Simulation summary

[MACE-MPA-0 (machine-learned potential)] omeiite (OsAs2) (Pnnm) (remark: without LO-TO splitting): highest zone-center phonon = 297 cm⁻¹
[PBEsol] sodium cadmium phosphide (NaCdP) (P6_3mc) (remark: without LO-TO splitting): highest zone-center phonon = 278 cm⁻¹
[PET-OMAD-S+D3(BJ) (machine-learned potential)] beta-GaSe (P63/mmc), at 0.5 GPa (remark: without LO-TO splitting): highest zone-center phonon = 310 cm⁻¹; vs lab value: GaSe (hexagonal layered (beta), P63/mmc) at ambient pressure: highest zone-centre phonon 306.4 cm⁻¹ (single crystal, Raman scattering)
[r2SCAN] SiC7 (P-43m) (remark: without LO-TO splitting): highest zone-center phonon = 1250 cm⁻¹